When tetragonal Ir<sub>17</sub>MoMg<sub>36</sub> in P4/mmm (no spin) is calculated with DFT-r2SCAN, the cell volume per atom is 17 A^3/atom.
We ran r2SCANh on Sr7Mg16CrP16 in C2/m and found that its cell volume per atom is 23 A^3/atom.
Measurements on MoDy2O6 (C2/c) find a volume of 12.88 Å³/atom (diffraction). We ran DFT-HSE06 on monoclinic MoDy<sub>2</sub>O<sub>6</sub> in C2/c and found that its cell volume per atom is 13 A^3/atom.
We ran r2SCAN+rVV10 on monoclinic Ga<sub>2</sub>SrAs<sub>2</sub> in P2/m and found that its cell volume per atom is 24 A^3/atom.
When monoclinic SnK<sub>2</sub>Br<sub>6</sub> in P2<sub>1</sub>/c is calculated with r2SCAN+rVV10, the cell volume per atom is 32 A^3/atom.
We ran DFT-r2SCAN on cubic BiHoRa<sub>2</sub>O<sub>6</sub> in Fm-3m and found that its cell volume per atom is 16 A^3/atom.
When orthorhombic TiBi<sub>2</sub>O<sub>5</sub> in Cmc2<sub>1</sub> is calculated with DFT-r2SCAN, the cell volume per atom is 16 A^3/atom.
As measured, SmPdSn (Pnma) has a volume of 22.48 Å³/atom (diffraction). When SmPdSn in Pnma is calculated with DFT-r2SCAN, the cell volume per atom is 23 A^3/atom.
We ran DFT-r2SCAN on tetragonal CoFe<sub>8</sub> in I4/mmm and found that its cell volume per atom is 12 A^3/atom.
We ran HSE06+D3 on Pb16O15Te in P1 (no spin) and found that its cell volume per atom is 21 A^3/atom.
When monoclinic Al<sub>8</sub>Sb<sub>7</sub>N in C2 is calculated with r2SCAN+rVV10, the cell volume per atom is 26 A^3/atom.
When La4Al2O in I4/mmm is calculated with r2SCAN+rVV10, the cell volume per atom is 29 A^3/atom.
We ran r2SCAN+rVV10 on CdIn2GeN4 in I-42m and found that its cell volume per atom is 14 A^3/atom.
When monoclinic FeSi<sub>17</sub>N<sub>24</sub> in Pm is calculated with DFT-r2SCAN, the cell volume per atom is 11 A^3/atom.
Experimentally, RbCO2N5 (Cc) has a volume of 14.79 Å³/atom (100 K, diffraction). When monoclinic RbCO<sub>2</sub>N<sub>5</sub> in Cc is calculated with DFT-r2SCAN, the cell volume per atom is 15 A^3/atom.
When orthorhombic La<sub>2</sub>Sb<sub>3</sub>O<sub>9</sub>H<sub>3</sub> in Pnma is calculated with DFT-r2SCAN, the cell volume per atom is 14 A^3/atom.